{"formula": "BaIrSiO₆", "sg": "P312", "case": "+1% uniaxial strain along [11-20]", "xc": "PBEsol", "remark": "doubtful", "energy difference ΔE with respect to the unstrained lattice [meV atom⁻¹]": 0.444, "uniaxial stress σ (positive in tension) [GPa]": 1.149}
{"formula": "K₂CdBr₄", "sg": "C2/m", "xc": "HSE06", "lattice constant a [Å]": 14.39, "b lattice parameter [Å]": 4.271, "c-axis length [Å]": 8.739, "ρ [g/cm3]": 3.633, "mean nearest-neighbour (NN) spacing [Å]": 2.928, "β (conventional cell) [°]": 119.7}
{"formula": "Sr₂NiCu", "sg": "Amm2", "xc": "PBEsol", "ρ [g/cm3]": 4.803, "mean nearest-neighbour (NN) spacing [Å]": 2.722, "lattice constant a [Å]": 4.195, "b lattice parameter [Å]": 4.327, "c-axis length [Å]": 11.33, "average nearest-neighbor distance at the 7-coordinate Sr site [Å]": 3.188}
{"formula": "LaPdCuZn", "sg": "R3m", "case": "-2.4% biaxial strain in the (11-20) plane", "xc": "PBEsol", "mean density of states in a window of roughly ±0.2 eV centred on E_F [states/eV per atom]": 0.572, "average v_F [10⁵ m/s]": 4.945, "⟨σ_∥⟩ (tension positive) [GPa]": -3.364}
{"formula": "Gd₂Mn₂Si₅Ge", "sg": "Amm2", "xc": "PBEsol+SOC", "magnetization M [μB/atom]": 1.39}
{"formula": "zinc-blende BeSe", "sg": "F4̄3m", "xc": "rVV10", "mean atomic volume [Å³/atom]": 17.6}
{"formula": "LaCu₂Sn₃", "sg": "P6/mmm", "xc": "HSEsol", "mean atomic volume [Å³/atom]": 22.1}
{"formula": "Mg2Cd3Te5", "sg": "I-4m2", "case": "+2.4% uniaxial strain along [100], other dimensions held", "xc": "PBEsol", "remark": "without LO-TO splitting", "highest-frequency Γ mode without LO–TO splitting [1/cm]": 266}
{"formula": "BeCdSn₂As₄", "sg": "I4̄", "xc": "TASK", "effective mass of electrons [m0]": 0.08}
{"formula": "RbNaSn₂Cl₆", "sg": "R3", "xc": "r2SCAN", "remark": "without LO-TO splitting", "highest-frequency Γ mode without LO–TO splitting [1/cm]": 269}
{"formula": "ZnSe", "sg": "P6₃/mmc", "observed": "ZnSe (F-43m): volume = 22.76 Å³/atom (diffraction)", "xc": "PET-OMAD-S (machine-learned potential)", "mean atomic volume [Å³/atom]": 18.5}
{"formula": "Heusler Co2MnGa", "sg": "Fm-3m", "case": "+3% uniaxial strain along [111]", "xc": "HSE06", "remark": "doubtful", "wavenumber of the lowest-lying optical phonon at the Brillouin zone centre (negative if imaginary) [1/cm]": 155.1}
{"formula": "Ba₂La₂Cu₂S₄TeSe", "sg": "Amm2", "xc": "r2SCAN", "E_f [eV per atom]": -1.88}
{"formula": "MoSi2-type Au₂Al", "sg": "I4/mmm", "case": "+3% biaxial strain in the (110) plane, other dimensions held", "xc": "mBEEF", "mean density of states in a window of roughly ±0.2 eV centred on E_F [states/eV per atom]": 0.230, "average v_F [10⁵ m/s]": 12.07, "energy difference ΔE with respect to the unstrained lattice [meV atom⁻¹]": 28.12, "⟨σ_∥⟩ (tension positive) [GPa]": 8.560}
{"formula": "Mg5SSe4", "sg": "I4/mmm", "case": "+1.5% biaxial strain in the (001) plane", "xc": "r2SCAN", "mean atomic volume [Å³/atom]": 20.4}
{"formula": "RbNiSbF6", "sg": "P3", "xc": "PBEsol", "magnetization M [μB/atom]": 0.22}
{"formula": "CaRhSn₅", "sg": "P4/mmm", "xc": "SevenNet-l3i5 (machine-learned potential)", "E_f [eV per atom]": -0.40}
{"formula": "Zn₆S₃Se₂Te", "sg": "P3m1", "case": "+0.75% biaxial strain in the (0001) plane", "xc": "LDA", "energy difference ΔE with respect to the unstrained lattice [meV atom⁻¹]": 1.064, "⟨σ_∥⟩ (tension positive) [GPa]": 1.065}
{"formula": "Al₃P₂Bi", "sg": "P4̄m2", "case": "on the lattice of Al3P2Sb", "xc": "r2SCAN+D4", "calculated electronic band gap [eV]": 0.33}
{"formula": "Nb2PtPd3", "sg": "Pmm2", "xc": "PBEsol", "mean density of states in a window of roughly ±0.2 eV centred on E_F [states/eV per atom]": 0.611, "G_Hill [GPa]": 95.69, "Young's modulus E in the Hill approximation [GPa]": 252.6, "intraband plasma frequency ω_p (isotropic average) [eV]": 5.946, "⟨ρλ⟩ (orientational average) [10⁻¹⁶ Ω m²]": 8.381, "isotropic Poisson ratio (VRH)": 0.320}
{"formula": "MoGeSi", "sg": "F222", "xc": "TM", "mean density of states in a window of roughly ±0.2 eV centred on E_F [states/eV per atom]": 0.298}
{"formula": "SnGePb", "sg": "P3m1", "xc": "r2SCAN", "mean density of states in a window of roughly ±0.4 eV centred on E_F [states/eV per atom]": 0.255, "G_Hill [GPa]": 17.95, "Young's modulus E in the Hill approximation [GPa]": 47.08, "elastic constant C11 [GPa]": 63.22, "elastic constant C12 [GPa]": 31.23, "elastic constant C13 [GPa]": 26.35}
{"formula": "AlBP₂", "sg": "R3m", "xc": "LDA", "mean atomic volume [Å³/atom]": 15.5}
{"formula": "AgBiO2", "sg": "C2/m", "xc": "r2SCAN", "ε(0)": 21.0}
{"formula": "NbWS2Te2", "sg": "P-6m2", "xc": "LDA", "calculated electronic band gap [eV]": 0.00}
{"formula": "Ti₂MoB₂", "sg": "P4/mbm", "xc": "PBEsol", "room-temperature resistivity [μΩ-cm]": 12.8}
{"formula": "TiNbCuAl3", "sg": "R3m", "xc": "PET-OMat-S (machine-learned potential)", "highest Gamma-point phonon wavenumber of the calculated cell [1/cm]": 518.1, "energy of mixing ΔE_mix (reference states: Nb₂CuAl₃ and Ti₂CuAl₃, both in space group R3̄m) [meV atom⁻¹]": -10.59}
{"formula": "K₂ScSbTe₃S", "sg": "Pm", "case": "+2.4% uniaxial strain along [001]", "xc": "r2SCAN", "energy difference ΔE with respect to the unstrained lattice [meV atom⁻¹]": 2.299, "uniaxial stress σ (positive in tension) [GPa]": 0.943}
{"formula": "Ag₃SiF₇", "sg": "Cm", "case": "+4.5% biaxial strain in the (100) plane", "xc": "rMGGAC", "calculated electronic band gap [eV]": 1.83}
{"formula": "LiAgTeBr₆", "sg": "R3", "xc": "rVV10", "remark": "doubtful", "direction-averaged hole mass m_h (harmonic mean) [m0]": 2.144}
{"formula": "ZrNbTi2Ge2", "sg": "I4mm", "xc": "HISS", "calculated electronic band gap [eV]": 0.00}
{"formula": "NaHTe", "sg": "P21/m", "xc": "PET-OMat-S (machine-learned potential)", "E_f [eV per atom]": -0.40}